First-principles data

compound & space group & system & theory & result & expt. \\
\hline
rhombohedral YGdNa2Se4 & R-3m & - & DFT (r2SCAN) & site magnetic moment (max.) 6.99 μ_B; magnetisation μ_0M 0.00 T; ferromagnetic stabilization energy relative to the lowest competing magnetic order -2 meV per magnetic atom & - \\
L12 Pt3Zr(221) surface & Pm-3m & - & r²SCAN+rVV10 & workfunction 4.61 eV & - \\
cubic Ni2MgGe & Fm-3m & - & DFT (r2SCAN) & density ρ 7.15 g/cm3; ΔE vs. competing phases 113 meV/atom; cohesive energy per atom 3.96 eV atom⁻¹; density of states at the Fermi level 0.51 per eV per atom & - \\
wurtzite InP & P63mc & - & hybrid DFT (HSE06) & theoretical E_g 1.48 eV & InP (P63mc): band gap = 1.42 eV (nanostructure, 300 K, photoluminescence) \\
monoclinic GaCd2F7 & C2/m & - & hybrid DFT (HSE06) & electron complexity factor (HSE06) 1; smallest principal electron effective mass (HSE06) 0.41 m_0; m_e* (HSE06, heaviest direction) 0.53 m_0; min[E_CB2(k) − E_CB1(k)] for k near the CBM (HSE06) 2.79 eV; assured Fermi surface complexity factor for electrons from HSE06 1; assured m*_DOS,e (HSE06) 0.46 m_0 & - \\
triclinic (C2H6)(CH4)(HCl)2(PCl2F) & P1 & (012) surface & r²SCAN+rVV10 & γ_surf 0.08 J/m2 & - \\
orthorhombic InHf3N & Cmcm & spin-orbit: if heavy & the bands' velocities (r²SCAN, with PBEsol's spin-orbit correction) & r2SCAN plasma energy including any spin-orbit correction 3.68 eV & - \\
(SF3)(BF4) & Pnma & - & r²SCAN+rVV10 & density ρ 2.63 g/cm3; ΔE vs. competing phases -33 meV/atom; cohesive energy per atom 4.12 eV atom⁻¹ & - \\
orthorhombic Ga2CdGeAs4(110) surface & Pmn2_1 & - & r²SCAN+rVV10 & γ_surf 0.64 J/m2 & - \\
monoclinic IrTe2 & P2/m & - & DFT-LDA & B_0 95 GPa & IrTe2 (P-3m1): bulk modulus = 132 GPa \\
hexagonal GaYSi & P-6m2 & - & DFT (r2SCAN) & net spin moment 0.00 μB/atom & - \\
cubic TiSeS & F-43m & - & r²SCAN+rVV10 & cell volume per atom 20.8 A^3/atom & - \\